Re₂SiP₂ (No. 60) / r²SCAN / V/N 14.1 Å³ per atom
CaF₂ (calcium fluoride) (No. 136), spin-unpolarized / r2SCAN+rVV10 / V/N 15.7 Å³ per atom [experimental value: CaF2 (Fm-3m): volume = 13.59 Å³/atom (diffraction)]
Cu₂GeTe₂S (No. 44) / r²SCAN / V/N 23.8 Å³ per atom
Hf₂BN (No. 63) / r²SCAN / V/N 12.3 Å³ per atom